Computed values

When tetragonal intermetallic TiRuAgAl (space group I-4m2) is calculated with PET-MAD-S 1.6 (machine-learned potential), the ΔEf is -0.31 eV/atom.
We ran DFT-r2SCAN on cubic Hf3BPb (space group Pm-3m) and found that its D(E) averaged from about 0.2 eV below to about 0.2 eV above EF is 0.512 states/eV per atom.
We ran PET-OMat-S (machine-learned potential) on cubic V (space group Im-3m) and found that its compression modulus is 166 GPa. When it is measured, the bulk modulus is 151 GPa (polycrystal, 295 K, ultrasonic interferometry).
We ran DFT (LDA) on tetragonal TiSi2C3 (space group I-4m2) (remark: doubtful) and found that its electron effective mass m* is 3.01 mₑ.
We ran PW91 on B19 MoIr and found that its ΔEf is -0.34 eV/atom.
We ran DFT-r2SCAN on TiWRuCu (space group P4mm) and found that its volume per atom is 14.3 A^3/atom.
When magnesium oxide (MgO) (under biaxial strain of -1% in the (001) plane) is calculated with MACE-MPA-0 (machine-learned potential), the volume per atom is 9.5 A^3/atom. Experimentally, unstrained MgO (Fm-3m) has a volume of 9.28 Å³/atom (77 K, diffraction).
We ran DFT (LDA) on B2 YIn and found that its elastic stiffness constant C44 is 53.60 GPa and its isotropic Poisson ratio (VRH) is 0.346.